Computed values

[PBEsol] monoclinic Tl2YBiS4 (P2/m, #10), P2/m ordered phase, 46% dissimilar pairs: a-axis lattice constant = 6.999 Å, unit-cell edge length b = 4.016 Å, lattice parameter c = 7.662 Å, density = 6.751 g/cm³, average nearest-neighbor distance = 2.853 Å
[r2SCAN] monoclinic CuNbO3 (C2/m, #12): a-axis lattice constant = 9.532 Å, unit-cell edge length b = 8.539 Å, lattice parameter c = 6.749 Å, density = 4.944 g/cm³, average nearest-neighbor distance = 1.842 Å, lattice parameter β (conventional cell) = 90.83 °; vs measured: a = 9.499, b = 8.439, c = 6.768 Å (powder X-ray diffraction, on the paper's own axes)
[r2SCAN] WAl5 (R32): a-axis lattice constant = 4.893 Å, lattice parameter c = 13.13 Å, density = 5.835 g/cm³, average nearest-neighbor distance = 2.712 Å; vs measured: WAl5 (δ, hexagonal, P63): density 5.71 g/cm³ (X-ray)
[r2SCAN] trigonal Sc3NiZn2 (P-3m1, #164), pressurized to 6 GPa: a-axis lattice constant = 4.533 Å, lattice parameter c = 5.572 Å, density = 5.432 g/cm³, average nearest-neighbor distance = 2.757 Å, minimum first-shell coordination distance d_min of Zn = 2.759 Å, maximum first-shell bond length around zinc = 3.242 Å
[HSE06+D3] WMo2Se6 (P-6m2): a-axis lattice constant = 3.264 Å, lattice parameter c = 20.26 Å, density = 7.550 g/cm³, average nearest-neighbor distance = 2.509 Å, minimum first-shell coordination distance d_min of W = 2.514 Å, maximum first-shell bond length around tungsten = 2.514 Å
[r2SCAN] La2Au3Al4Ge (P-4m2): a-axis lattice constant = 4.461 Å, lattice parameter c = 10.39 Å, density = 8.424 g/cm³, average nearest-neighbor distance = 2.719 Å, minimum first-shell coordination distance d_min of Au = 2.502 Å, maximum first-shell bond length around gold = 2.614 Å
[PBEsol] tetragonal Nd2MnReSn2 (P-4m2, #115), pressurized to 4.5 GPa (remark: doubtful): a-axis lattice constant = 4.341 Å, lattice parameter c = 7.023 Å, density = 9.621 g/cm³, average nearest-neighbor distance = 2.817 Å, minimum first-shell coordination distance d_min of Mn = 2.690 Å, maximum first-shell bond length around manganese = 2.690 Å
[HSE06+D3] trigonal In7GaSe4S4 (P3m1, #156), uniaxially strained by +1.5% along [0001]: a-axis lattice constant = 3.907 Å, lattice parameter c = 34.24 Å, density = 4.832 g/cm³, average nearest-neighbor distance = 2.558 Å, minimum first-shell coordination distance d_min of In = 2.524 Å, maximum first-shell bond length around indium = 2.798 Å
[r2SCAN] UCoGa5 (P4/mmm), +0.5% biaxial strain in the (001) plane: a-axis lattice constant = 4.223 Å, lattice parameter c = 6.605 Å, density = 9.101 g/cm³, average nearest-neighbor distance = 2.598 Å, minimum first-shell coordination distance d_min of Co = 2.465 Å, maximum first-shell bond length around cobalt = 2.465 Å; vs measured: unstrained UCoGa5 (HoCoGa5 type, P4/mmm): a = 4.236, c = 6.728 Å (diffraction); unstrained UCoGa5 (HoGa5Co type, P4/mmm): density 8.88 g/cm³ (single crystal, X-ray density, X-ray diffraction)
[r2SCAN] orthorhombic CaCu2O3 (Pmmn, #59), -1% (001) biaxial strain: a-axis lattice constant = 4.033 Å, unit-cell edge length b = 10.02 Å, lattice parameter c = 3.593 Å, density = 4.922 g/cm³, average nearest-neighbor distance = 1.925 Å, minimum first-shell coordination distance d_min of O = 1.855 Å; vs measured: CaCu2O3 (orthorhombic buckled two-leg ladder, Pmmn): a = 9.949 Å (10 K, Pmmn setting, neutron powder diffraction, on the paper's own axes)
[r2SCAN] tetragonal Ti2Mo2AgCu3 (P4mm, #99): a-axis lattice constant = 3.193 Å, lattice parameter c = 11.48 Å, density = 8.321 g/cm³, average nearest-neighbor distance = 2.639 Å
[HSE06+D3] monoclinic LiBiO2 (P2_1/m, #11): a-axis lattice constant = 5.021 Å, unit-cell edge length b = 3.532 Å, lattice parameter c = 6.568 Å, density = 7.194 g/cm³, average nearest-neighbor distance = 1.941 Å, lattice parameter β (conventional cell) = 100.7 °
[PBEsol] tetragonal CrAu2 (I4/mmm, #139), uniaxially strained by -1.2% along [001]: a-axis lattice constant = 3.410 Å, lattice parameter c = 8.336 Å, density = 15.28 g/cm³, average nearest-neighbor distance = 2.751 Å, minimum first-shell coordination distance d_min of Au = 2.739 Å, maximum first-shell bond length around gold = 2.803 Å
[PBEsol] hexagonal Mn3Ge (P6_3/mmc, #194), pressurized to 4 GPa: a-axis lattice constant = 5.054 Å, lattice parameter c = 4.083 Å, density = 8.731 g/cm³, average nearest-neighbor distance = 2.465 Å, minimum first-shell coordination distance d_min of Ge = 2.528 Å, maximum first-shell bond length around germanium = 2.537 Å; vs measured: Mn3Ge (hexagonal DO19, P63/mmc) at ambient pressure: a = 5.36, c = 4.32 Å
[PBEsol] hexagonal UPtSn (P-62m, #189): a-axis lattice constant = 7.301 Å, lattice parameter c = 4.144 Å, density = 14.37 g/cm³, average nearest-neighbor distance = 2.854 Å, minimum first-shell coordination distance d_min of Sn = 2.769 Å, maximum first-shell bond length around tin = 2.781 Å
[r2SCAN] tetragonal C4H12Cl2CoN20 (P4nc, #104), pressurized to 8 GPa: a-axis lattice constant = 8.960 Å, lattice parameter c = 8.041 Å, density = 2.418 g/cm³, average nearest-neighbor distance = 1.217 Å, minimum first-shell coordination distance d_min of H = 1.008 Å, maximum first-shell bond length around hydrogen = 1.019 Å; vs measured: C4H12Cl2CoN20 (P4nc) at ambient pressure: a = 9.739, c = 8.414 Å (153 K, diffraction)
[r2SCAN] trigonal HfZr2C2 (P3m1, #156): a-axis lattice constant = 3.303 Å, lattice parameter c = 16.49 Å, density = 8.204 g/cm³, average nearest-neighbor distance = 2.262 Å
[PBEsol] orthorhombic VAsSiO (Pmma, #51): a-axis lattice constant = 5.515 Å, unit-cell edge length b = 3.612 Å, lattice parameter c = 5.391 Å, density = 5.256 g/cm³, average nearest-neighbor distance = 2.039 Å
[r2SCAN] rhombohedral Ga2AlB2P5 (R3m, #160), uniaxially strained by -1% along [0001]: a-axis lattice constant = 3.611 Å, lattice parameter c = 44.32 Å, density = 3.413 g/cm³, average nearest-neighbor distance = 2.131 Å, minimum first-shell coordination distance d_min of Ga = 2.267 Å, maximum first-shell bond length around gallium = 2.318 Å
[PBEsol] tetragonal Fe3GaCd2 (P4/mmm, #123): a-axis lattice constant = 2.717 Å, lattice parameter c = 11.58 Å, density = 8.975 g/cm³, average nearest-neighbor distance = 2.635 Å
[rVV10] trigonal VSn4Te10 (P-3m1, #164), uniaxially strained by -1% along [11-20]: a-axis lattice constant = 4.285 Å, lattice parameter c = 30.31 Å, density = 6.282 g/cm³, average nearest-neighbor distance = 2.998 Å, minimum first-shell coordination distance d_min of V = 2.829 Å, maximum first-shell bond length around vanadium = 2.839 Å
[r2SCAN+D3(BJ)] W3Se4STe (Cm), at 4 GPa: a-axis lattice constant = 12.74 Å, unit-cell edge length b = 3.283 Å, lattice parameter c = 9.982 Å, density = 9.675 g/cm³, average nearest-neighbor distance = 2.493 Å, minimum first-shell coordination distance d_min of Te = 2.693 Å
[r2SCAN] rhombohedral Y3N2 (R-3m, #166): a-axis lattice constant = 3.488 Å, lattice parameter c = 26.37 Å, density = 5.285 g/cm³, average nearest-neighbor distance = 2.398 Å
[r2SCAN] triclinic GaAlSTeSe (P1, #1): a-axis lattice constant = 6.899 Å, unit-cell edge length b = 8.025 Å, lattice parameter c = 10.51 Å, density = 4.154 g/cm³, average nearest-neighbor distance = 2.338 Å, minimum first-shell coordination distance d_min of Ga = 2.210 Å